DFT results

formula	space group	system	lab value	theory	remark	workfunction [eV]
tetragonal CuTi2 (001) surface	I4/mmm	10.6 Å thin film	-	r2SCAN	-	3.99
CdI2-type NiTe2 (10-10) surface	-	16.6 Å thin film	NiTe2 (P-3m1): work function = 4.5 eV (single crystal, (0001) face, 300 K, low-energy cutoff in two-photon photoemission)	PBEsol	-	4.77
Fe	-	(110) film, about 11 Å thick, with Ir for the outermost Fe	-	r2SCAN	doubtful	4.99
tetragonal RhZr2 (101) surface	I4/mcm	8.4 Å thin film	-	r2SCAN	-	3.69
CuAl3	R-3m	(11-20) surface, 7.1 Å film	-	PBEsol	-	3.96
RuNiAl2	P4/mmm	(110) surface, 8.4 Å film	-	PBEsol	-	4.89
1T-PtSe2	P-3m1	sheet, 5 layers	-	LDA	-	5.02
Sb2Se2Te	-	neutral Sb vacancy (next to 3 Se and 3 Te) in a sheet, +1.5% in-plane biaxial strain, 35-atom supercell	-	revPBE	doubtful	5.10
rhombohedral PdZn (11-20) surface	R-3m	8.5 Å thin film	-	PBE	-	4.53
orthorhombic PtSi (100) surface	-	13.9 Å thin film	PtSi (Pnma): work function = 5.4 eV (300 K)	revPBE	-	4.89
CaSi	-	(001) film, about 8 Å thick	-	PBE	-	3.39
monoclinic ReS2Te2W	Pm	sheet, 2-layer	-	r2SCAN+rVV10	doubtful	3.93